[OFR2] AuPt2Mo in P4/mmm, #123: volume per atom = 15.6 Å³ per atom
[DFT-r2SCAN] RbLiBr2 in Immm, at 1.5 GPa: volume per atom = 29.3 Å³ per atom [measured: RbLiBr2 (Cmcm) at ambient pressure: volume 31.56 Å³/atom (diffraction)]
[r²SCAN+rVV10] Sn3SSe5 in R3: volume per atom = 25.8 Å³ per atom
[DFT-HSE06] Mg2HgS2Te in P3m1, #156: volume per atom = 26.9 Å³ per atom
[DFT (LDA)] Au2Pd3Sr in P6/mmm, #191: volume per atom = 18.6 Å³ per atom
[HSE06+D3] B2Cl3I3 in Pm, #6, under 3 GPa: volume per atom = 27.6 Å³ per atom
[DFT-HSE06] InZr2B2 in Cmmm, #65: volume per atom = 15.2 Å³ per atom
[SevenNet-0+D3(BJ) (machine-learned potential)] Al2Cu2SeSTe2 in C2, #5, uniaxial [010] strain of +3%: volume per atom = 23.1 Å³ per atom